Crystal, Space group, System, lab value, Method, Remark, Result
In2SeS, No. 10, 1/1 SL, -, r2SCAN meta-GGA, -, onset energy of strong light absorption (abs. coeff. 10/μm) 2.110 eV; 589 nm reflectivity 34.40 %; n at 589 nm 3.776; imaginary refractive index (589 nm) 0.460; n at 193 nm 1.657; imaginary refractive index (193 nm) 1.976
YScTi4Co2, Pm, 1 + 1 superlattice, -, MACE-MPA-0 (machine-learned potential), -, heat of formation -0.1 eV atom⁻¹
CaMg2S3, No. 164, -, -, RPA@r2SCAN, -, heat of formation -2.0 eV atom⁻¹
EuLiTeH, P4/nmm, -, -, r2SCAN meta-GGA, doubtful: the gap is so narrow that the bands may be inverted, direction-averaged hole mass m_h (harmonic mean) 5.624 mₑ
W6SnPb, No. 200, 1/1 SL, -, HSE06 hybrid DFT, -, density of states within about 0.4 eV of the Fermi energy 0.409 states/eV per atom
MoWAg2CuAl3, No. 99, 1/1 SL, -, r2SCAN meta-GGA, "doubtful: the average over energy may be far from the value at the Fermi level itself, and can even change the other way", density of states within about 0.4 eV of the Fermi energy 0.554 states/eV per atom
Au4In4SnBi, P3m1, 1 + 1 superlattice, -, revTPSS, "doubtful: differences from other cells or methods may come from unequal k-meshes, smearings or other settings", density of states within about 0.4 eV of the Fermi energy 0.432 states/eV per atom
IrSeF, P3m1, -, -, PET-MAD-S 1.6+D3(BJ) (machine-learned potential), -, heat of formation -0.8 eV atom⁻¹
TaCoNiAl, P3m1, 3 + 3 superlattice, -, DFT (PBEsol), -, cell volume per atom 13 Å^3/atom
Tl2Ag2SeS, No. 11, 2/2 SL, -, HSE06 hybrid DFT, -, cell volume per atom 26 Å^3/atom
LaPt4, No. 139, -, -, HSE03, -, calculated band gap 0.0 eV
Pd2AgSn, Fm-3m, -, -, DFT (PBEsol), -, cell volume per atom 16 Å^3/atom
Mn2Co4AlGe, No. 123, 1/1 SL, -, DFT (PBEsol), -, cell volume per atom 11 Å^3/atom
MgMnW2O8, No. 3, 1/1 SL, -, r2SCAN+rVV10, not the ground state, maximum spin magnetic moment on a single atom 4.228 μB
Sr2LiAgIn4Sn2, No. 39, 2/2 SL, -, PET-OMat-S (machine-learned potential), -, polycrystalline shear modulus in the Voigt-Reuss-Hill approximation 18.00 GPa; Hill-averaged Young's modulus 46.04 GPa; Poisson's ratio (Hill) 0.279; longitudinal wave velocity of the polycrystalline aggregate 3.142 km/s; aggregate shear-wave velocity V_S 1.739 km/s; elastic-constant Debye temperature T_D 191.0 K
LaCd3, No. 225, -, -, DFT (PBEsol), -, heat of formation -0.3 eV atom⁻¹
In3Ga3P4As2, C222, 2 + 2 superlattice, -, r2SCAN meta-GGA, -, heat of formation -0.4 eV atom⁻¹
Ti3In, Pmmn, -, -, DFT-LDA, doubtful: it includes the strain energy of another functional's geometry, heat of formation -0.2 eV atom⁻¹
GeP (germanium phosphide), -, "2D slab, parallel bilayer, P-on-Ge stacking", -, MACE-MPA-0+D3(BJ) (machine-learned potential), -, adhesion energy between the two layers 0.449 J m⁻²
ScZrP2, No. 166, -, -, r2SCAN meta-GGA, -, density of states within about 0.4 eV of the Fermi energy 0.353 states/eV per atom
C15 NbCo2, No. 227, -, volume = 12.95 Å³/atom (diffraction), MACE-MPA-0 (machine-learned potential), -, cell volume per atom 13 Å^3/atom
YPdAsP, No. 129, -, -, MACE-MPA-0 (machine-learned potential), -, heat of formation -1.0 eV atom⁻¹
PtWSe4, No. 166, 2/2 SL, -, rev-vdW-DF2, -, cell volume per atom 22 Å^3/atom
zinc-blende scandium nitride, -, -, ScN (Fm-3m): Debye temperature = 721 K, DFT-LDA, -, longitudinal wave velocity of the polycrystalline aggregate 7.846 km/s; aggregate shear-wave velocity V_S 3.554 km/s; elastic-constant Debye temperature T_D 497.1 K
Pt6SnPb, No. 166, 2/2 SL, -, r2SCAN meta-GGA, -, heat of formation -0.3 eV atom⁻¹
CaPbTl2Se2Br2, No. 160, 2/2 SL, -, r2SCAN+rVV10, -, cell volume per atom 32 Å^3/atom
SrAuSnPb, No. 12, 2/2 SL, -, N12, -, heat of formation -0.4 eV atom⁻¹
PtAuAl, No. 65, 1/1 SL, -, r2SCAN meta-GGA, -, ρ 14.90 g cm⁻³; mean NN distance 2.600 Å; a-axis length 4.208 Å; b-axis lattice constant 10.61 Å; cell parameter along the c axis 4.186 Å; mean Au–neighbor distance (14 nearest neighbors) 2.956 Å
Mg2Y3Zn, No. 164, -, -, r2SCAN meta-GGA, -, cell volume per atom 26 Å^3/atom
Ta2Nb5V5, No. 10, 1/1 SL, -, r2SCAN meta-GGA, -, heat of formation 0.1 eV atom⁻¹
Sc6Ru4FeCo, No. 47, 1/1 SL, -, DFT (PBEsol), -, cell volume per atom 16 Å^3/atom
ScAu, No. 51, -, ScAu (Pm-3m): volume = 19.14 Å³/atom (diffraction), DFT (PBEsol), -, cell volume per atom 19 Å^3/atom